Calculated properties

Experimentally, BiOF (P4/nmm) has a volume of 14.66 Å³/atom (diffraction).
Task: estimate the rev-vdW-DF2 result for zavaritskite (bismuth oxide fluoride).
Answer: average volume per atom 14.7 A^3/atom